ordered TiIn₀.₈Ga₀.₂ [P4/mmm] / DFT-HSE06 / N(E) within ~0.2 eV of EF: 0.400 states/eV per atom
Na₃MoO₄ [I4̄2m] / LAK / highest spin moment of any atom: 0.671 μ_B
C₁₀H₁₀O₄Se₂ [P1̄] / MVS / electron band mass: 1.77 m₀
AgC₅N₆H₃ [P2₁/c], +1.2% [001] uniaxial strain / DFT-PBEsol (remark: doubtful: the cell isn't fully relaxed) / computed lowest direct band-gap energy E_dir: 1.551 eV
InB₃N₂P₂ [Pmm2], ε_biax = +3% in the (010) plane / mBJ / computed energy band gap: 0.45 eV
In2TeSe [P3m1] / evGW0@r²SCAN / computed energy band gap: 1.01 eV
tetradymite-type Sb₂SeTe₂ [R3̄m], [11̄00]–[0001] shear strain: +5.4% / rev-vdW-DF2 / strain energy Es: 5.480 meV per atom / shear stress σs: 0.872 GPa
Mg₄La₄CdHg₃In₄ [P4̄3m], constrained to the Mg₄La₄Zn₃CdIn₄ lattice / DFT-PBEsol / computed energy band gap: 0.00 eV
Ba₃Ag₂Sb₄ [C2/m] / PET-MAD-S 1.6 (machine-learned potential) / ΔHf: -0.87 eV atom⁻¹
YInHf₂O₇ [Imma] / SevenNet-l3i5 (machine-learned potential) (remark: without LO-TO splitting) / highest Γ-point phonon frequency: 784 cm-1
Ca₂Al₂S₅ [P3̄m1] / rev-vdW-DF2 / hole eff. mass (directional harmonic avg.): 0.730 m₀ / G_VRH: 22.71 GPa / Young's modulus (Voigt–Reuss–Hill average): 57.92 GPa / stiffness matrix element C11: 94.06 GPa / stiffness matrix element C12: 36.52 GPa
L10 CoPt, (001) biaxial strain, ε∥ = -2.25%, ε⊥ = 0 / DFT-HSE06 / computed energy band gap: 0.00 eV [measured: unstrained CoPt (phase not stated): band gap = 0 eV (metallic, no gap)]
Au3Sn [Fm-3m] / DFT-r2SCAN (remark: without LO-TO splitting) / highest Γ-point phonon frequency: 96 cm-1
Mn₂Hf₂CSi₂ [I4/mmm] / DFT-HSE06 (remark: doubtful) / bulk modulus B: 114 GPa
HfCo₂NiSi₅ [P3m1], -1.6% [0001] uniaxial strain / MACE-MPA-0 (machine-learned potential) / strain energy Es: 2.132 meV per atom / uniaxial stress (+ tensile, − compressive): -3.044 GPa
Cs₂NiIClBr₂ [Pm] / DFT-PBEsol / bulk modulus B: 10 GPa
Pt4In3Ga [I4/mmm] / DFT-PBEsol / lowest q = 0 optical phonon frequency ν_opt (minus sign if imaginary): 28.21 cm-1
La₂PtNi [Pmc2₁] / DFT-PBEsol / ΔHf: -0.70 eV atom⁻¹
Al₆N₂P₃As [Cm] / DFT-r2SCAN / computed lowest direct band-gap energy E_dir: 0.857 eV
HgSnBi2 [I-42d] / DFT-r2SCAN / volume: 38.6 Å3/atom
AsSbSeTe2 [C2], at 4 GPa / DFT-PBEsol / longest Se bond length in the first coordination shell: 2.698 Å / (V − V0)/V0: -11.22 %
NaAlCr₂O₈ [C2/m] / B3PW91 / computed lowest direct band-gap energy E_dir: 4.005 eV
Co₂Si (dicobalt silicide) [P6₃/mmc] / WC / computed energy band gap: 0.00 eV [measured: Co2Si (Pnma): band gap = 0 eV (metallic, no gap)]
USbAsO₆, 2D sheet, +2% in-plane biaxial strain / HISS / computed energy band gap: 4.60 eV
B4BiAsSb2 [Amm2], +0.8% biaxial strain in the (001) plane / LAK / onset energy of strong light absorption (abs. coeff. 10/μm): 2.881 eV / reflectance (589 nm): 31.79 % / refractive index at a wavelength of 589 nm: 3.584 / extinction coefficient at 589 nm: 0.065 / refractive index at a wavelength of 193 nm: 2.150 / extinction coefficient at 193 nm: 3.092
TiTa4Cr5 [P4/mmm] / DFT-HSE06 / computed energy band gap: 0.00 eV
Os₂Fe₄GaSn [Amm2], ε_biax = +2.4% in the (010) plane / DFT-PBEsol / N(E) within ~0.2 eV of EF: 0.934 states/eV per atom / spin polarisation of the electronic states near the Fermi level: -7.06 % / highest spin moment of any atom: 2.323 μ_B / strain energy Es: 15.29 meV per atom / mean in-plane stress (negative in compression): 7.657 GPa
AlSbSe [P2₁/m], constrained to the AlAsSe lattice / r²SCAN+D3(BJ) (remark: doubtful) / hole eff. mass (directional harmonic avg.): 0.363 m₀
purple plague (AuAl₂) / BEEF-vdW / N(E) within ~0.2 eV of EF: 0.308 states/eV per atom / mean Fermi velocity ⟨vF⟩: 10.97 10⁵ m/s
Zn8S5Se2Te [P3m1], +0.75% biaxial strain in the (0001) plane / Stillinger-Weber (force field) / strain energy Es: 1.306 meV per atom / mean in-plane stress (negative in compression): 1.272 GPa
BaPb₂Hf₃O₉ [Cmmm] / MACE-MPA-0 (machine-learned potential) / volume: 14.5 Å3/atom
beta-lead monoxide [Pbcm] / r²SCAN+D3(BJ) / volume: 19.4 Å3/atom [measured: volume = 19.22 Å³/atom (diffraction)]